Simulation summary

Compound; Space group; Case; Method; Calculated lowest direct bandgap [eV]; measured
SnGeSi2O8; Pmmm; +3% biaxial strain in the (001) plane; DFT-PBE; 1.123; -
Ta2O5; Pmm2; +2% biaxial strain in the (001) plane, other dimensions held; RPBE; 2.497; unstrained Ta2O5 (Amm2): band gap 4.0 eV (powder, diffuse reflectance)
β-In2Se3; -; -; DFT (r2SCAN); 0.699; smallest direct gap 1.16 eV (β, in the basal plane, 300 K, E perpendicular to c, absorption)
SrC2N2S2; C2/c; -; DFT-PBEsol; 3.730; -
HgAs2O6; P-31m; -; RPBE; 0.878; -
CaB2SnO6; R-3; -; mBJ; 5.632; -
LaAsO4; Cmc21; on the lattice of LaTaO4; DFT-PBE; 2.718; -
Hg3Zn3STe5; P3m1; -; hybrid DFT (HSE06); 0.263; -